Task: estimate the PET-OMat-S (machine-learned potential) result for CaNdV2O5 (space group P4/mmm) (remark: without LO-TO splitting).
Answer: ω_max(Γ) 691 cm^-1

Q: What does MACE-MPA-0 (machine-learned potential) give for YPbPS (space group P4/mmm) ((001) in-plane biaxial strain of -3%) (remark: without LO-TO splitting)?
A: The ω_max(Γ) is 219 cm^-1.

Q: What does PBE+D3(BJ) give for w-BN (space group P6_3mc) (uniaxially strained by +0.5% along [0001]) (remark: without LO-TO splitting)?
A: The ω_max(Γ) is 1117 cm^-1.
As measured, unstrained BN (hexagonal, AA' stacking, P63/mmc) has a highest zone-centre phonon of 1366 cm⁻¹ (Raman spectroscopy).

Q: What does PBEsol give for Ge3Si (space group R3m) (remark: without LO-TO splitting)?
A: The ω_max(Γ) is 394 cm^-1.

Task: estimate the PET-OMat-S (machine-learned potential) result for LaCd2Ge2 (space group P-3m1) (remark: without LO-TO splitting).
Answer: ω_max(Γ) 169 cm^-1

Q: What does MACE-MPA-0 (machine-learned potential) give for HfVO4 (space group P21) (remark: doubtful; without LO-TO splitting)?
A: The ω_max(Γ) is 768 cm^-1.

Q: What does r²SCAN+D3(BJ)-ATM give for B4 ZnO (uniaxially strained by +1.6% along [1-100]) (remark: without LO-TO splitting)?
A: The ω_max(Γ) is 546 cm^-1.
Experiment gives ZnO (P63mc) a highest zone-centre phonon of 552 cm⁻¹ (the silent B1 mode, at 10 K, by inelastic neutron scattering, on a single crystal).

Task: estimate the PBE result for Zr3Te2S (space group R32) ((0001) in-plane biaxial strain of -0.8%) (remark: without LO-TO splitting).
Answer: ω_max(Γ) 252 cm^-1

Q: What does PET-MAD-S 1.6 (machine-learned potential) give for MgCdW2O6 (space group R3) (remark: without LO-TO splitting)?
A: The ω_max(Γ) is 739 cm^-1.

Task: estimate the PBE result for YTaO4 (space group P-4m2) (remark: without LO-TO splitting).
Answer: ω_max(Γ) 641 cm^-1
Experiment gives YTaO4 (M fergusonite (monoclinic)) a highest zone-centre phonon of 825 cm⁻¹ (Raman-active modes only, Raman spectroscopy).

Task: estimate the PBE result for tetragonal BaTiO3 (space group P4mm) (+1.5% biaxial strain in the (001) plane) (remark: without LO-TO splitting).
Answer: ω_max(Γ) 541 cm^-1
When unstrained BaTiO3 (P4mm) is measured, the highest zone-centre phonon is 515 cm⁻¹ (single crystal, Raman).

Q: What does PBEsol give for Sn2GeSeTe2 (space group P-3m1) (remark: without LO-TO splitting)?
A: The ω_max(Γ) is 160 cm^-1.